DFT results

strontium nitride hydride (Sr2NH) in R-3m, no. 166, uniaxial strain ε = -1.2% along [11-20]
functional: PBEsol
volume: 19.0 Å³ per atom

L12 HfAl3 in Pm-3m
functional: r2SCAN
volume: 16.8 Å³ per atom

GaYN2 in P3m1, no. 156
functional: PET-OMat-S (machine-learned potential)
volume: 15.2 Å³ per atom

AgW2 in P-3m1, no. 164
functional: LDA
volume: 15.7 Å³ per atom

Ge5Sn in I-4m2, no. 119
functional: PBEsol
volume: 24.7 Å³ per atom

Li2AgAl in F-43m
functional: LDA
volume: 14.5 Å³ per atom
experiment: volume = 16.00 Å³/atom (diffraction)

MoWC in R3m, no. 160
functional: r2SCAN
volume: 12.4 Å³ per atom

calcite calcium carbonate, under 10 GPa pressure
functional: PBEsol
volume: 11.0 Å³ per atom
experiment: CaCO3 (R-3c) at ambient pressure: volume = 12.14 Å³/atom (diffraction)